Computed values

CdSe [P42/mnm], (100) surface, 11.1 Å film | r²SCAN | IP 6.03 eV [measured: CdSe (P63mc): ionisation energy 6.6 eV (photoemission threshold)]
AgBS2(100) surface [P21, monoclinic], d_slab = 13.0 Å | GGA-PBEsol | IP 5.72 eV
W2Mo3S10 [Cm], sheet, 1 layer | rVV10 | IP 5.99 eV
Sc3AsTe3(010) surface [P21/m, monoclinic], d_slab = 3.9 Å | LDA | IP 5.35 eV
KNCO(11-20) surface [R3m, rhombohedral], d_slab = 6.2 Å | HLE17 | IP 6.95 eV
baddeleyite-type titanium dioxide(010) surface, d_slab = 7.3 Å | HSE | IP 6.69 eV [measured: TiO2 (anatase, I41/amd): ionisation energy 7.3 eV (valence band maximum relative to vacuum)]
SnI2O6F2, sheet | r2SCAN+rVV10 | IP 7.64 eV
Ag2HgGeS3Te(010) surface [Cm, monoclinic], d_slab = 12.0 Å | GGA-PBEsol | IP 5.65 eV
SrOs2O6(10-11) surface [P-31m, trigonal], d_slab = 6.8 Å | HSE | IP 4.57 eV
MgBe2Se3(010) surface [Cc, monoclinic], d_slab = 17.3 Å | GGA-PBEsol | IP 5.83 eV
Ga2AlN2P(100) surface [Imm2, orthorhombic], d_slab = 8.5 Å | GGA-PBEsol | IP 5.47 eV
Sc2S3 (scandium(III) sulfide) [P-3m1, trigonal], isolated sheet, 1L | rev-vdW-DF2 | IP 7.13 eV
Mg2Sc2MnS6, (110) film, about 10 Å thick (on the ordered crystal's own axes), with O for the outermost S | GGA-PBEsol | IP 3.84 eV
TlHfS2F [P21/m], (100) surface, 15.0 Å film | GGA-PBEsol | IP 6.02 eV
La2CrO6 [C2/c], (001) surface, 4.0 Å film | HSE | IP 6.31 eV
In2GaAl2Sb5 [I-4m2], (100) surface, 6.7 Å film | r²SCAN | IP 4.85 eV
BiF2Cl [Cmcm], (001) surface, 3.6 Å film | GGA-PBEsol | IP 7.96 eV
CaHgBr2(11-20) surface [R-3m, rhombohedral], d_slab = 10.4 Å | optB88-vdW | IP 5.85 eV
ZnTiO3 [Cmc21], (010) surface, 13.7 Å film | GGA-PBEsol | IP 6.35 eV
PbO2 (lead dioxide) [Pnnm, orthorhombic], (100) face, d_slab = 12.5 Å | HSEsol+SOC | IP 8.60 eV
YbBr2 (ytterbium(II) bromide) [Pbcn, orthorhombic], (001) face, d_slab = 10.8 Å | HSE12s | IP 6.68 eV
GeSi5 [P2/c], (001) surface, 4.1 Å film, hydrogen-capped | GGA-PBEsol | IP 5.66 eV
ordered Cs0.8K0.2H, (11-20)-oriented film, around 9 Å in thickness, indices relative to the ordered structure's axes, outermost Cs exchanged for Rb | HSE | IP 3.87 eV
CoPSe (cobalt phosphoselenide) [P21/c, monoclinic], (100) face, d_slab = 11.1 Å | r2SCAN+rVV10 | IP 5.08 eV